Simulation summary

Within PET-OMAD-S (machine-learned potential), the (11-20) surface of InScN2 (P3m1) (3.5 Å film) is found to have a surface energy per unit area of 1.39 J/m2. Measurements on Ge (Fd-3m) find a volume of 22.63 Å³/atom (298 K, diffraction). diamond-cubic Ge (Fd3̄m) was studied in PET-OMat-S (machine-learned potential), where its mean atomic volume equals 24.0 Å³/atom. Within DFT (PBE), an Y_Zn center (site 2 of 5) in Zn₅CdO₆ (P3m1) (1-in-15 replacement) is found to have a unit cell dimension a of 3.367 Å, a lattice constant c of 16.32 Å, an average distance from the impurity site to the 4 nearest atoms of 2.178 Å and a relative variation of the volume per atom of 2.718 %. Within WC, an O_N center (site 1 of 2) in Ga₃N₂As (P3m1) (1-in-8 replacement) is found to have an electronic density of states near the Fermi level (within about 0.4 eV) of 0.163 states/eV per atom. Within DFT-LDA, a Cl_C center in TaHfC₂ (R3̄m) (doped with 12.5% chlorine) is found to have a unit cell dimension a of 3.234 Å, a lattice constant c of 15.86 Å, an average distance from the impurity site to the 6 nearest atoms of 2.479 Å and a relative variation of the volume per atom of 5.516 %. A Ta_Sn center (site 3 of 3) in SnSiGe₂ (P3m1) (1-in-9 replacement) was studied in DFT (PBEsol), where its unit cell dimension a equals 4.098 Å, its lattice constant c equals 20.37 Å, its average distance from the impurity site to the 4 nearest atoms equals 2.491 Å and its relative variation of the volume per atom equals -0.690 %. Within DFT (PBE), WNbSi₄ (Cmmm) is found to have a lowest optical-branch frequency at the BZ center (negative for an imaginary mode) of 161.9 cm^-1. A 2D sheet of MoWTe₄ (Pmmn) (N = 2 layers) was studied in rev-vdW-DF2, where its average nearest-neighbor distance equals 2.731 Å, its thickness between the outermost atoms equals 10.67 Å and its average interlayer distance d equals 7.035 Å. As measured, RbSbF6 (R-3) has a = 7.67 Å (single crystal, single-crystal X-ray diffraction). RbSbF₆ (R3̄) was studied in r2SCAN meta-GGA, where its unit cell dimension a equals 7.616 Å, its lattice constant c equals 7.702 Å, its calculated density equals 4.136 g/cm^3, its average nearest-neighbor distance equals 2.028 Å and its minimum interatomic distance equals 1.896 Å. Within MACE-MPA-0 (machine-learned potential), a Va_Ge[0] center in Sn₃GeTe₄ (R3m) (supercell size: 32 atoms, reference: pure elements) is found to have an E_f of 0.14 eV. In the lab, Ag (phase not stated) shows a work function of 4.5 eV (approximate value, before Cs deposition). Within DFT (PBE), the (11-20) surface of hcp Ag (P63/mmc) (5.7 Å film) is found to have an electron work function of 4.23 eV. A (100) film of InSb (about 8 Å thick, with Bi for the outermost Sb) was studied in DFT (PBE), where its electron work function equals 4.28 eV.